Simulation summary

Calculations on substitutional C on the N site in barium zirconium nitride (BaZrN₂) (space group #122) (C doping level: 25%) with DSH yield a calculated largest eigenvalue gap in the neighborhood of the Fermi level of 0.911 eV, a net spin magnetisation per cell of 1 μ_B and a maximum local spin moment of 0.354 μ_B. Measurements on undoped BaZrN2 (P4/nmm) find a band gap of 1.97 eV (polycrystal, optical absorption edge). Calculations on substitutional Ni on the As site in CdAs₂ (cadmium diarsenide) (space group #98) (on 1 of 16 sublattice sites) with HSE06 yield a calculated largest eigenvalue gap in the neighborhood of the Fermi level of 0.452 eV and a calculated HOMO-LUMO gap of 0.000 eV. Experimentally, undoped CdAs2 (I4122) has a band gap of 1.0 eV (approximate value, crystalline). Calculations on Bi substituting for Te (site 1 of 3) in Mg2CdTe3 (space group Cc) (1 in 18) with RS-DDH yield a calculated largest eigenvalue gap in the neighborhood of the Fermi level of 1.174 eV, a calculated HOMO-LUMO gap of 0.993 eV, a net spin magnetisation per cell of 1 μ_B and a maximum local spin moment of 0.322 μ_B. With HSE06, we obtain for a neutral vacancy on the O sublattice (site 2 of 4) in HfO₇Si₂V (space group #5) (33 atoms per supercell) a calculated largest eigenvalue gap in the neighborhood of the Fermi level of 3.236 eV, a calculated HOMO-LUMO gap of 3.236 eV, a net spin magnetisation per cell of 9 μ_B and a maximum local spin moment of 2.441 μ_B. Calculations on lanthanum iron aluminum oxide (La₂FeAlO₆) (space group #12) with DD-r2SCANH (remark: not the ground state) yield a calculated largest eigenvalue gap in the neighborhood of the Fermi level of 3.967 eV, a calculated HOMO-LUMO gap of 3.967 eV and a maximum local spin moment of 4.169 μ_B. With HSE06, we obtain for As₂Ga₃InSb₂ (space group #5) a calculated largest eigenvalue gap in the neighborhood of the Fermi level of 0.656 eV and a calculated HOMO-LUMO gap of 0.656 eV. With HSE06, we obtain for substitutional Sb on the Te site (site 2 of 4) in mercury zinc telluride (HgZn₅Te₆) (space group #146) (on 1 of 12 sublattice sites) (remark: doubtful) a calculated largest eigenvalue gap in the neighborhood of the Fermi level of 1.436 eV. With LDA, we obtain for MgCd4SeTe4 (space group Cm) a calculated largest eigenvalue gap in the neighborhood of the Fermi level of 0.669 eV and a calculated HOMO-LUMO gap of 0.669 eV. Calculations on substitutional Zn on the Cu site in lanthanum copper cadmium arsenide (LaCuCdAs₂) (space group #156) (on 1 of 6 sublattice sites) with HSE06 yield a calculated largest eigenvalue gap in the neighborhood of the Fermi level of 0.554 eV and a calculated HOMO-LUMO gap of 0.000 eV. Calculations on substitutional Ba on the Rb site in rubidium nickel fluoride (Rb₂NiF₅) (space group #123) (on 1 of 8 sublattice sites) with r2SCAN yield a calculated largest eigenvalue gap in the neighborhood of the Fermi level of 1.234 eV and a calculated HOMO-LUMO gap of 0.000 eV. With B1WC, we obtain for substitutional As on the Se site in Mg₂SSe₂Zn (space group #36) (on 1 of 16 sublattice sites) a calculated largest eigenvalue gap in the neighborhood of the Fermi level of 1.656 eV, a calculated HOMO-LUMO gap of 1.379 eV, a net spin magnetisation per cell of 1 μ_B and a maximum local spin moment of 0.310 μ_B. With SCAN0, we obtain for substitutional Ti on the vanadium site in cubic zirconium pyrovanadate (space group #205) (on 1 of 8 sublattice sites) a calculated largest eigenvalue gap in the neighborhood of the Fermi level of 2.845 eV, a net spin magnetisation per cell of 1 μ_B and a maximum local spin moment of 0.320 μ_B. As measured, undoped ZrV2O7 (Pa-3) has an optical gap of 2.05 eV (ceramic, 298 K, UV-vis absorption). With HISS, we obtain for neutral antisite vanadium on the In sublattice (site 2 of 2) in vanadium indium aluminum oxide (VIn₂AlO₆) (space group #146) (40 atoms per supercell) a calculated largest eigenvalue gap in the neighborhood of the Fermi level of 4.059 eV, a calculated HOMO-LUMO gap of 4.059 eV, a net spin magnetisation per cell of 10 μ_B and a maximum local spin moment of 1.705 μ_B. With B3LYP, we obtain for a neutral vacancy on the Te sublattice (site 7 of 7) in magnesium cadmium mercury telluride (Mg₂CdHg₄Te₇) (space group #8) (42 atoms per supercell) a calculated largest eigenvalue gap in the neighborhood of the Fermi level of 0.797 eV and a calculated HOMO-LUMO gap of 0.797 eV. With PBEsol+D3, we obtain for gallium aluminum arsenide (GaAl₂As₃) (space group #6) a calculated largest eigenvalue gap in the neighborhood of the Fermi level of 1.400 eV and a calculated HOMO-LUMO gap of 1.400 eV. With LDA, we obtain for substitutional As on the O site in Al₂CNOSc (space group #166) (on 1 of 8 sublattice sites) a calculated largest eigenvalue gap in the neighborhood of the Fermi level of 0.216 eV and a calculated HOMO-LUMO gap of 0.000 eV. Calculations on substitutional Zn on the Cd site in cadmium tin selenide (Cd₂SnSe₄) (space group #121) (on 1 of 10 sublattice sites) with RS-DDH yield a calculated largest eigenvalue gap in the neighborhood of the Fermi level of 2.091 eV and a calculated HOMO-LUMO gap of 2.091 eV. With PBEsol+D3(BJ), we obtain for a neutral Ba-on-Tl antisite (site 2 of 2) in BaSrTl2I6 (space group R3) (30-atom cell) a calculated largest eigenvalue gap in the neighborhood of the Fermi level of 2.922 eV and a calculated HOMO-LUMO gap of 0.370 eV. With HSE06, we obtain for Te substituting for Sb (site 2 of 2) in Ba3Sb2O (space group Pbam) (1 in 16) a calculated largest eigenvalue gap in the neighborhood of the Fermi level of 0.451 eV and a calculated HOMO-LUMO gap of 0.000 eV. Calculations on substitutional W on the Sn site in Sr₂SnO₄ (distrontium stannate) (space group #138) (on 1 of 4 sublattice sites) with optB88-vdW yield a calculated largest eigenvalue gap in the neighborhood of the Fermi level of 2.817 eV and a calculated HOMO-LUMO gap of 0.000 eV. As measured, undoped Sr2SnO4 (Cmce) has an optical gap of 4.6 eV (roughly, at an unstated temperature, by optical absorption). With r2SCAN, we obtain for a neutral vacancy on the Se sublattice (site 1 of 3) in Ag₂SSe₃SiSr (space group #1) (32 atoms per supercell) a calculated largest eigenvalue gap in the neighborhood of the Fermi level of 1.368 eV and a calculated HOMO-LUMO gap of 1.368 eV. With r2SCAN, we obtain for substitutional N on the O site in ClH₂LiO (space group #51) (on 1 of 8 sublattice sites) a calculated largest eigenvalue gap in the neighborhood of the Fermi level of 3.537 eV and a calculated HOMO-LUMO gap of 2.461 eV. With r2SCAN+D3(BJ)-ATM, we obtain for γ-lithium tetrathiophosphate a calculated largest eigenvalue gap in the neighborhood of the Fermi level of 3.156 eV and a calculated HOMO-LUMO gap of 3.156 eV. With DD-RSH-CAM, we obtain for Ni substituting for Zn in Zn2SiO4 (space group I-42d) (1 in 8) a calculated largest eigenvalue gap in the neighborhood of the Fermi level of 6.840 eV, a calculated HOMO-LUMO gap of 6.840 eV, a net spin magnetisation per cell of 2 μ_B and a maximum local spin moment of 1.848 μ_B. Measurements on undoped Zn2SiO4 (willemite, R-3) find a band gap of 5.4 eV. Calculations on a neutral vacancy on the Mg sublattice in magnesium cadmium zinc selenide (MgCdZnSe₃) (space group #156) (54 atoms per supercell) with optPBE-vdW (remark: doubtful: the moment doesn't fit the electron count, so bands are partly filled on this k-mesh) yield a calculated largest eigenvalue gap in the neighborhood of the Fermi level of 1.047 eV and a calculated HOMO-LUMO gap of 0.000 eV. With r2SCAN, we obtain for a neutral vacancy on the S sublattice (next to 1 Sr and 3 Y) in strontium calcium yttrium sulfide (SrCaY₄S₈) (space group #160) (28 atoms per supercell) a calculated largest eigenvalue gap in the neighborhood of the Fermi level of 2.148 eV and a calculated HOMO-LUMO gap of 0.620 eV. Calculations on SiO₂ (silicon(IV) oxide) (space group #72) with BLYP yield a calculated largest eigenvalue gap in the neighborhood of the Fermi level of 5.846 eV and a calculated HOMO-LUMO gap of 5.846 eV. Measurements on SiO2 (phase not stated) find a band gap of 9.0 eV (indirect). With PBEsol, we obtain for substitutional Be on the Ni site (site 1 of 2) in alpha-nickel(II) molybdate (space group #12) (on 1 of 4 sublattice sites) a calculated largest eigenvalue gap in the neighborhood of the Fermi level of 0.985 eV and a calculated HOMO-LUMO gap of 0.985 eV. As measured, undoped NiMoO4 (C2/m) has an optical gap of 2.81 eV (powder, UV-Vis diffuse reflectance). With WC, we obtain for Li4CdP2 (space group R-3m) a calculated largest eigenvalue gap in the neighborhood of the Fermi level of 0.560 eV and a calculated HOMO-LUMO gap of 0.560 eV. With HSE06, we obtain for Sc2GaAlN4 (space group Pm) a calculated largest eigenvalue gap in the neighborhood of the Fermi level of 3.805 eV and a calculated HOMO-LUMO gap of 3.805 eV. With PBE0, we obtain for calcium cobalt copper nitride (Ca₂CoCuN₂) (space group #47) a calculated largest eigenvalue gap in the neighborhood of the Fermi level of 2.053 eV, a calculated HOMO-LUMO gap of 2.053 eV and a maximum local spin moment of 1.737 μ_B. Calculations on Hf substituting for Sc in YSc2Al3N6 (space group P-3m1) (1 in 8) with HSE06 yield a calculated largest eigenvalue gap in the neighborhood of the Fermi level of 0.679 eV and a calculated HOMO-LUMO gap of 0.000 eV.